Calculated properties

Task: estimate the r²SCAN result for the (112) surface of LiLaMg2 in P42/mmc.
Answer: surface energy 0.82 J/m^2

Task: estimate the r²SCAN result for Au2 Ca1 in Imma, #74.
Answer: phonon-limited resistivity at 300 K along the most conductive direction (r2SCAN) 10.02 μΩ-cm, maximum-to-minimum directional resistivity ratio from the r²SCAN functional 1.88, phonon contribution to the resistivity at 77 K (Ziman formula, r2SCAN meta-GGA) 2.91 μΩ-cm, r2SCAN relative temperature coefficient of the electron-phonon resistivity, d(ln ρ)/dT, at 300 K 0.341 % per K, τ_Drude (300 K, r2SCAN) 13.2 fs and unscreened plasma frequency ωp from the r²SCAN functional 5.36 eV

Q: What does HSE06 give for Bi4 S3 Te3 in R3m, #160?
A: The calculated lowest direct bandgap is 0.73 eV.
Measurements on Bi2Te1.5S1.5 (alloy, R-3m) find a band gap of 0.2 eV (ARPES at 10-80 K).

Task: estimate the r2SCAN+rVV10 result for C2 Cl2 Mo1 Nb2 in R-3m, #166.
Answer: density ρ 5.88 g/cm^3, formation energy ΔEcp relative to the most competing phases 207 meV atom⁻¹, cohesion energy 6.09 eV per atom and D(EF) 0.58 per eV per atom

Task: estimate the HSE06 result for O18 Pb2 Sn1 Sr3 Ti6 in P3m1, #156.
Answer: calculated band gap 2.68 eV

Q: What does r2SCAN+DMFT at 600 K with a fixed double counting give for Al5 Ga1 Mn4 in C2/m, #12?
A: The relative change in ρ at one-tenth of the assumed scattering rate is 5 %, the S²σ (paramagnetic, DMFT, T = 600 K) is 0.1 μW/(cm K²) and the paramagnetic DMFT electronic thermal conductivity at 600 K is 7.4 W m-1 K-1.

Task: estimate the r²SCAN result for Ni2GaO4 in Imma (remark: the magnetic order is undecided).
Answer: largest local moment 1.67 μB, μ0M 0.17 T, absolute DOS spin polarization at EF 99 % and FM stabilisation energy against the most favourable competing order -7 meV per magnetic atom

Q: What does HSE06 give for Al2 B2 Ge1 O12 Sr2 Ti1 in P-3, #147 (temperature: 300)?
A: The κL along the highest-κL direction (BTE, HSE06, 300 K) is 6.94 W m-1 K-1, the orientation-averaged phonon thermal conductivity at 300 K excluding phonon-isotope scattering (BTE with the HSE06 hybrid functional) is 5.29 W m-1 K-1, the τ_4ph⁻¹/τ_tot⁻¹ for heat-carrying phonons at T = 300 K (HSE06, Boltzmann equation) is 10.0 %, the phonon mean free path at 50% cumulative lattice thermal conductivity at 300 K (BTE, HSE06) is 14.6 nm, the BTE-calculated a-axis lattice thermal conductivity κL at T = 300 K at the HSE06 level is 6.94 W m-1 K-1 and the κ_lat along the b axis at 300 K from the phonon Boltzmann equation in HSE06 is 6.94 W m-1 K-1.